Computed values

formula & symmetry & system & measured & method & remark & result \\
\hline
Mg$_2$HgSTe$_2$ & No. 44 & - & - & MS2 & - & calculated smallest direct gap 1.295 eV \\
GaAl$_2$As$_3$ & No. 119 & biaxially strained by -1.2% in the (110) plane & - & PBEsol+D3 & - & calculated smallest direct gap 1.348 eV \\
Mg6SSe2Te3 & Pm & - & - & PBEsol+SOC & - & calculated smallest direct gap 1.735 eV \\
rock-salt PbS & - & +3% strain along [110], no Poisson relaxation & unstrained PbS (rocksalt, Fm-3m): smallest direct gap 0.41 eV (300 K, direct) & HSEsol & - & calculated smallest direct gap 0.788 eV \\
ordered In$_{0.2}$Ga$_{0.8}$P$_{0.2}$As$_{0.8}$ & No. 160 & - & - & DD-r2SCANH & - & calculated smallest direct gap 0.929 eV \\
Ti$_4$Ni$_4$In$_2$BiSb & No. 82 & biaxially strained by -1% in the (001) plane & - & GW (G0W0@r2SCAN) & - & calculated smallest direct gap 0.784 eV \\
matlockite-type BiOBr & - & - & smallest direct gap 3.0 eV (293 K, optical absorption) & HSE06 & - & calculated smallest direct gap 3.417 eV \\
ordered ReSTe$_{0.75}$Se$_{0.25}$ & No. 160 & biaxially strained by +1% in the (0001) plane & - & rMS-RPBEl & doubtful: the gap is so narrow that the bands may be crossed or inverted & calculated smallest direct gap 0.639 eV \\
Al$_4$BP$_5$ & No. 119 & - & - & HSE06 & - & calculated smallest direct gap 1.807 eV \\
Li2LaLuTe4 & P2/m & - & - & HSE06 & - & calculated smallest direct gap 1.704 eV \\
alpha-Si3N4 & P31c & +4.5% biaxial strain in the (11-20) plane, other dimensions held & unstrained Si3N4 (P31c): optical gap 5.6 eV (powder, diffuse reflectance edge) & r2SCAN+D3(BJ) & - & calculated smallest direct gap 4.798 eV \\
RbAlSbH & No. 156 & - & - & r²SCAN & - & calculated smallest direct gap 2.154 eV \\
Li$_2$BaS$_2$ & No. 139 & - & - & DD-r2SCANH & - & calculated smallest direct gap 3.531 eV \\
ordered In$_{0.25}$Al$_{0.75}$P$_{0.75}$Sb$_{0.25}$ & No. 25 & biaxially strained by +3% in the (001) plane & - & BLYP & - & calculated smallest direct gap 1.146 eV \\
ordered In$_{0.2}$Ga$_{0.8}$P$_{0.4}$As$_{0.6}$ & No. 160 & external pressure of 4 GPa & - & PBEsol & - & calculated smallest direct gap 0.831 eV \\
LaSc$_2$Ga$_2$N$_5$ & No. 166 & cell parameters taken from YSc$_2$Ga$_2$N$_5$ & - & GW (G0W0@r2SCAN) & - & calculated smallest direct gap 0.960 eV \\
LaSeF & No. 194 & - & band gap 2.81 eV (powder, diffuse reflectance) & HSE06 & - & calculated smallest direct gap 2.629 eV \\
Sr$_2$CaMoO$_6$ & No. 12 & - & Sr2CaMoO6 (P21/c): band gap 2.7 eV (powder, diffuse reflectance) & optB86b-vdW & - & calculated smallest direct gap 2.450 eV \\
rhombohedral KNbO$_3$ & No. 160 & uniaxial strain ε = +1.5% along [11-20] & - & LDA & - & calculated smallest direct gap 2.654 eV \\
CsInBr$_2$ & No. 166 & under biaxial strain of +2.25% in the (0001) plane, other dimensions fixed & - & B1WC & - & calculated smallest direct gap 3.797 eV; energy relative to the unstrained cell 3.754 meV/atom; mean in-plane stress, positive in tension 0.704 GPa \\
LaLuO$_3$ & No. 148 & - & LaLuO3 (Pnma): optical gap 5.6 eV (at an unstated temperature, on a single crystal) & DD-RSH-CAM & - & calculated smallest direct gap 7.132 eV \\
ordered Ga$_{0.8}$Al$_{0.2}$Sb & No. 119 & - & Ga0.8Al0.2Sb (alloy, F-43m): band gap 0.94 eV (300 K, cast ingot, p-type 8.6e17 to 2.8e18 cm-3, optical) & DD-r2SCANH & - & calculated smallest direct gap 0.905 eV \\
sperrylite (PtAs$_2$) & - & - & - & HSE06 & - & calculated smallest direct gap 1.531 eV \\
BN & No. 216 & biaxially strained by +1% in the (111) plane & BN (hexagonal (layered), P63/mmc): smallest direct gap 6.42 eV (film, 300 K, photocurrent excitation spectroscopy) & r²SCAN & - & calculated smallest direct gap 9.312 eV \\